Calculated properties

Task: estimate the PBE result for titanium incorporated on the aluminum sublattice (Ti_Al) in AlCl6Sc (R-3) (1-in-4 replacement).
Answer: lattice constant a 6.254 Å, lattice constant c 16.72 Å, mean distance from the doped site to its 6 nearest neighbours 2.420 Å and change in volume per atom 1.156 %

Task: estimate the r2SCAN result for O4TiW(100) (Pmn2_1) (7.1-Å-thick slab).
Answer: density of states within about 0.2 eV of the Fermi level 0.394 states/eV per atom

Task: estimate the r2SCAN+SOC result for Ge2PbSi(100) (Pmn2_1) (8.4-Å-thick slab).
Answer: electron affinity 4.5 eV

Q: What does PBE give for the (010) surface of Nb2SC (Imm2) (7.9 Å film)?
A: The density of states within about 0.2 eV of the Fermi level is 0.670 states/eV per atom.

Q: What does revPBE give for a neutral titanium-site vacancy (V_Ti) (site 2 of 2) in GeHfO8Ti2 (Cmm2) (24-site supercell, all Δμ = 0 relative to the elemental phases) (remark: doubtful: it includes the strain energy of another functional's geometry)?
A: The formation energy is 14.4 eV.

Task: estimate the PET-OMat-S (machine-learned potential) result for a neutral Si-on-Ge antisite (site 1 of 5) in SiGe (Cm) (30-atom cell, Ge-rich).
Answer: formation energy 0.0 eV

Task: estimate the PBEsol result for C2NbSi(11-20) (P6_3mc) (8.0-Å-thick slab).
Answer: surface energy 1.9 J/m²

Task: estimate the LDA result for a 2D slab of α-tin monoxide (P4/nmm) (number of layers: 4) (remark: doubtful: the gap is so narrow that the bands may be crossed or inverted).
Answer: calculated band gap 0.1 eV
Experiment gives SnO (P4/nmm) an optical gap of 4.2 eV (nanostructure, 1 layer, electron energy-loss onset).

Task: estimate the PBE result for a neutral arsenic-site vacancy (V_As) in AlAsGaN (P3m1) (supercell of 36 atoms).
Answer: mean outward shift of the defect site's first shell of neighbours -0.177 Å and largest shift of a host atom 0.430 Å

Q: What does PBE give for a neutral aluminum-site vacancy (V_Al) (next to 1 Al and 3 Se) in a sheet of Al2SSe (supercell of 36 atoms) (remark: doubtful)?
A: The work function is 5.6 eV.

Q: What does PBE give for neutral hydrogen in an interstitial position (H_i) in CdMoO6Sn (P312) (supercell of 27 atoms)?
A: The net spin moment of the cell is 1 μB and the largest spin moment on one atom is 0.312 μB.

Q: What does PBEsol give for AuIn (Pm)?
A: The density of states within about 0.4 eV of the Fermi level is 0.327 states/eV per atom.

Q: What does PET-MAD-S 1.6 (machine-learned potential) give for Li2AuGa (F-43m)?
A: The volume is 15 Å³ per atom.
Experimentally, Li2AuGa (F-43m) has a volume of 14.81 Å³/atom (diffraction).

Task: estimate the HSE06 result for a (001) film of YS (about 11 Å thick, with Sc for the outermost Y).
Answer: calculated band gap 0.0 eV

Q: What does r2SCAN give for K2NbO6Ta (I4mm)?
A: The formation energy is -2.8 eV per atom.

Task: estimate the PBEsol result for a (110)-oriented film of cadmium telluride (thickness of about 9 Å, with substitution of the outermost Te by S).
Answer: calculated band gap 1.0 eV

Q: What does r2SCAN give for Al6Co2CuNiPt2 (Pmm2)?
A: The density of states within about 0.4 eV of the Fermi level is 0.251 states/eV per atom, the spin polarisation near the Fermi level is 11.29 % and the largest spin moment on one atom is 1.030 μB.

Q: What does revPBE give for manganese(111) (Fm-3m) (10.1-Å-thick slab) (remark: doubtful)?
A: The work function is 5.0 eV.
As measured, Mn (I-43m) has a work function of 4.08 eV (photoelectric).

Q: What does PBEsol give for substitutional tin (Sn_Cd) in hcp cadmium (biaxial ε_∥ = +2% on (0001), doping level 1/36) (remark: doubtful: it includes the strain energy of another functional's geometry)?
A: The substitution energy is 0.5 eV.

Task: estimate the SevenNet-0 (machine-learned potential) result for Cs2ScInF6 (Fm-3m).
Answer: shear modulus (Hill average) 11.62 GPa, Young's modulus (Hill average) 31.46 GPa, elastic constant C11 66.03 GPa, elastic constant C12 20.76 GPa, elastic constant C44 7.18 GPa and Poisson's ratio (Hill average) 0.354

Q: What does PBE give for a neutral Mg vacancy (site 1 of 2) in MgZn2O3 (P1) (24-atom cell)?
A: The mean outward shift of the defect site's first shell of neighbours is 0.212 Å and the largest shift of a host atom is 0.221 Å.

Task: estimate the PBE0@PBE result for GeO4Si(100) (Pmn2_1) (4.1-Å-thick slab).
Answer: ionization potential 8.9 eV

Q: What does r2SCAN give for Ge substituting for Al in In2AlN3 (P3m1) (1 in 4)?
A: The lattice constant a is 3.399 Å, the lattice constant c is 8.416 Å, the mean distance from the doped site to its 4 nearest neighbours is 2.008 Å and the change in volume per atom is 1.441 %.

Task: estimate the PBEsol result for CNNbTi (P3m1).
Answer: density of states within about 0.4 eV of the Fermi level 0.293 states/eV per atom

Q: What does LDA give for a 2D slab of MoS3SeW (Cm) (number of layers: 2)?
A: The cleavage energy is 0.2 J/m².

Q: What does PBE give for indium incorporated on the nickel sublattice (In_Ni) in nickel oxide (Fm-3m) (1-in-16 replacement) (remark: not the ground state)?
A: The lattice constant a is 4.264 Å, the mean distance from the doped site to its 6 nearest neighbours is 2.183 Å and the change in volume per atom is 3.732 %.

Task: estimate the HSE06 result for CsCuO (Cmcm).
Answer: calculated widest gap near the Fermi level 2.298 eV and calculated gap between filled and empty levels 2.298 eV

Q: What does PBEsol give for 2H-aluminum nitride(10-10) (8.1-Å-thick slab)?
A: The surface energy is 2.3 J/m².

Task: estimate the PBEsol result for a (001) film of PbF2 (about 8 Å thick, with Sn for the outermost Pb).
Answer: ionization potential 6.4 eV

Q: What does PBEsol give for AlAsIn2Sb2(11-20) (P3m1) (8.8-Å-thick slab)?
A: The mean distance to the nearest neighbour is 2.643 Å, the distance between the film's outermost nuclei is 7.665 Å and the shortest distance between two atoms is 2.465 Å.

Q: What does PET-OMat-S (machine-learned potential) give for AuGeY(11-20) (P6_3mc) (4.5-Å-thick slab)?
A: The surface energy is 1.1 J/m².

Q: What does LDA give for SiSn (Cm)?
A: The density of states within about 0.4 eV of the Fermi level is 0.115 states/eV per atom.